Calculated properties

W2GeSi (P-6m2), (11-20) surface, 7.8 Å film by PBEsol => work function φ 4.63 eV
Ta (Im-3m), (110) surface, 13.9 Å film by LDA => work function φ 4.99 eV [measured: work function = 4.8 eV (bcc, (110) face)]
monoclinic VSnS$_{3}$Se (P2$_{1}$/m, monoclinic), nanosheet, 1-layer slab by PBE+D3(BJ) (remark: doubtful) => work function φ 5.64 eV
NbSi$_{2}$ (niobium disilicide), (0001)-oriented film, approx. thickness 9 Å, Ti instead of the outermost Nb by r2SCAN => work function φ 3.86 eV
HfC (hafnium monocarbide), (110)-oriented film, approx. thickness 10 Å, S instead of the outermost C by RPBE => work function φ 3.39 eV
rhombohedral AuInSe$_{2}$ (R3m, rhombohedral), nanosheet, 1-layer slab by LDA => work function φ 4.80 eV
trigonal CdNiO$_{2}$ (11-20) (P3m1, trigonal), film thickness 9.8 Å by PBE => work function φ 4.09 eV
Ni$_{2}$In$_{3}$, (0001)-oriented film, thickness ≈ 10 Å by LDA => work function φ 4.37 eV